First-principles data

YInGaAlAs₄ (Pm) by LDA => heat of formation -0.43 eV atom⁻¹
Ta₄CN₃ (P2/m) by r²SCAN => heat of formation -1.11 eV atom⁻¹
NbWV₂Ge₂ (P4mm) by PBEsol => heat of formation -0.26 eV atom⁻¹
In₂Al₂N₃As (R3m) by PBEsol+SOC => heat of formation -0.44 eV atom⁻¹
Ni₅GeSi (P4/mmm) by AM05 => heat of formation -0.42 eV atom⁻¹
HfTi2S2Se4 (P3m1) by r²SCAN (remark: doubtful: it includes the strain energy of another functional's geometry) => heat of formation -1.45 eV atom⁻¹
potassium azide (KN₃) (R3̄m) by LDA => heat of formation -0.37 eV atom⁻¹; vs measured: KN3 (I4/mcm): formation enthalpy 0.003577 eV/atom (thermochemical measurement)
V₂CuSi (P4/mmm) by RPA@r²SCAN => heat of formation -0.22 eV atom⁻¹
Zr2AgZn6 (P6/mmm) by SCAN (remark: doubtful: it includes the strain energy of another functional's geometry) => heat of formation -0.23 eV atom⁻¹
BiSbOSe₂ (Cmc2₁) by vdW-DF2 (remark: doubtful: it relaxed to a cell whose proportions differ from the given one's by over 8%) => heat of formation -0.61 eV atom⁻¹
Mg₂Si₂P₃Sb (C2) by PET-OMat-S (machine-learned potential) => heat of formation -0.30 eV atom⁻¹
BaLaZn₂Sb₂ (P3̄m1) by PET-MAD-S 1.6 (machine-learned potential) => heat of formation -0.85 eV atom⁻¹
Hf₃FeCo₂Pt₆ (C2/m) by rev-vdW-DF2 (remark: doubtful: it includes the strain energy of another functional's geometry) => heat of formation -0.83 eV atom⁻¹
TiTaRu2 (Cmcm) by r²SCAN => heat of formation -0.61 eV atom⁻¹
Cs₃RbCu₂P₂ (Pm) by LDA => heat of formation -0.35 eV atom⁻¹
Ca3Al3Si2TaO14 (P321) by SevenNet-0 (machine-learned potential) => heat of formation -3.08 eV atom⁻¹
Ca₂Cd₂ZnTe₅ (R3m) by PBEsol => heat of formation -0.72 eV atom⁻¹
Rb2Pt (Fm-3m) by MACE-MPA-0+D3(BJ) (machine-learned potential) => heat of formation 0.16 eV atom⁻¹
ordered NiGa₀.₅Al₀.₅ (P6₃/mmc) by AM05 (remark: doubtful: it includes the strain energy of another functional's geometry) => heat of formation -0.48 eV atom⁻¹
ZnIn₄As₄S (R3m) by PBEsol => heat of formation -0.26 eV atom⁻¹
KRbTeSe (P3m1) by RPA@r²SCAN => heat of formation -1.06 eV atom⁻¹
ordered HgSe₀.₂₅Te₀.₇₅ (Pm) by LDA (remark: doubtful: it includes the strain energy of another functional's geometry) => heat of formation -0.14 eV atom⁻¹
Sr2SeTe (P4/mmm) by N12 => heat of formation -1.66 eV atom⁻¹
Zn2CdS2Se (Cmc21) by SG4 (remark: doubtful: it includes the strain energy of another functional's geometry) => heat of formation -0.65 eV atom⁻¹
Hf₂AlSi₂ (Immm) by PBEsol => heat of formation -0.70 eV atom⁻¹
Mg₂Zn₃S₄Se (Imm2) by r²SCAN => heat of formation -1.21 eV atom⁻¹
La₂Pd₃ (Immm) by MACE-MPA-0 (machine-learned potential) => heat of formation -0.80 eV atom⁻¹
K₂SnH₆ (Fm3̄m) by mBEEF => heat of formation -0.05 eV atom⁻¹
BeAg2SnO4 (I-4) by PBEsol => heat of formation -1.19 eV atom⁻¹
Li₂MgCdSb₂ (P4̄m2) by PBEsol => heat of formation -0.47 eV atom⁻¹
Pt₅Ag (P4/mmm) by PBEsol => heat of formation 0.01 eV atom⁻¹
Ti₃Pt₂PdCu₂Al (Amm2) by SevenNet-l3i5 (machine-learned potential) => heat of formation -0.68 eV atom⁻¹